Simulation summary

When Hf3As2 [C2/m] is calculated with DFT-LDA (remark: doubtful: it includes the strain energy of another functional's geometry), the enthalpy of formation is -0.92 eV per atom.
We ran DFT (PBE) on Sc2AlN3 (scandium aluminum nitride) [C2/m, No. 12] (remark: doubtful: it includes the strain energy of another functional's geometry) and found that its enthalpy of formation is -1.60 eV per atom.
We ran PW91 on RbAuS (rubidium gold sulfide) [Cmcm, No. 63] (remark: doubtful: it includes the strain energy of another functional's geometry) and found that its enthalpy of formation is -0.78 eV per atom.
When BiSbSTe2 [C2/m] is calculated with MACE-MPA-0+D3(BJ) (machine-learned potential), the enthalpy of formation is -0.28 eV per atom.
We ran rev-vdW-DF2 on TaWS4 (tantalum tungsten sulfide) [Pm, No. 6] and found that its enthalpy of formation is -1.08 eV per atom.
When Sc2AlIn3N6 (scandium aluminum indium nitride) [Cm, No. 8] is calculated with rev-vdW-DF2 (remark: doubtful: it includes the strain energy of another functional's geometry), the enthalpy of formation is -0.81 eV per atom.
When PbTiO3 (lead titanium oxide) [I4/mcm, No. 140] is calculated with MACE-MPA-0+D3(BJ) (machine-learned potential), the enthalpy of formation is -2.50 eV per atom. In experiments on PbTiO3 (macedonite, P4mm), the formation enthalpy is -1198.7 kJ/mol (298.15 K).
We ran PET-OMAD-S (machine-learned potential) on AgCu6 intermetallic [C2/m, No. 12] and found that its enthalpy of formation is 0.05 eV per atom.
When TiSi [Cmmm] is calculated with DFT (PBE) (remark: doubtful: it includes the strain energy of another functional's geometry), the enthalpy of formation is -0.52 eV per atom. When TiSi (Pnma) is measured, the formation enthalpy is -143 kJ/mol (mass spectrometry).
We ran r2SCAN meta-GGA on Ta3Hf5Si8 (tantalum hafnium silicide) [Pmm2, No. 25] (remark: doubtful: it includes the strain energy of another functional's geometry) and found that its enthalpy of formation is -0.35 eV per atom.
We ran SevenNet-0 (machine-learned potential) on β1-NiZn [P4/mmm] and found that its enthalpy of formation is -0.25 eV per atom.
We ran MACE-MPA-0 (machine-learned potential) on MnNbP2 [P-3m1] and found that its enthalpy of formation is -0.75 eV per atom.